When Al3PAs2 [P3m1] is calculated with GFN1-xTB (tight binding), the shear modulus (Hill average) is 31.06 GPa, the Young's modulus (Hill average) is 80.93 GPa, the elastic constant C11 is 117.8 GPa, the elastic constant C12 is 47.94 GPa, the elastic constant C13 is 39.49 GPa and the elastic constant C33 is 126.0 GPa.
We ran rev-vdW-DF2 on rhombohedral graphite (C) (relaxed from C2/m) and found that its shear modulus (Hill average) is 116.6 GPa, its Young's modulus (Hill average) is 281.1 GPa, its elastic constant C11 is 1059 GPa, its elastic constant C12 is 189.7 GPa, its elastic constant C13 is -3.95 GPa and its elastic constant C33 is 40.48 GPa. Measurements on C (Fd-3m) find a shear modulus of 535.1 GPa (single crystal, 0 K). Measurements on C (diamond, Fd-3m) find a Young's modulus of 1141 GPa (indenter tip).
When GaAlP2 [P-4m2] is calculated with GFN1-xTB (tight binding), the shear modulus (Hill average) is 38.64 GPa, the Young's modulus (Hill average) is 97.81 GPa, the elastic constant C11 is 128.5 GPa, the elastic constant C12 is 28.64 GPa, the elastic constant C13 is 51.97 GPa and the elastic constant C33 is 104.0 GPa.
We ran SevenNet-l3i5 (machine-learned potential) on the yttrium aluminum gallium oxide YAl₂GaO₆ [R3, no. 146] and found that its shear modulus (Hill average) is 79.60 GPa, its Young's modulus (Hill average) is 206.9 GPa, its elastic constant C11 is 322.8 GPa, its elastic constant C12 is 147.6 GPa, its elastic constant C13 is 91.34 GPa and its elastic constant C33 is 265.8 GPa.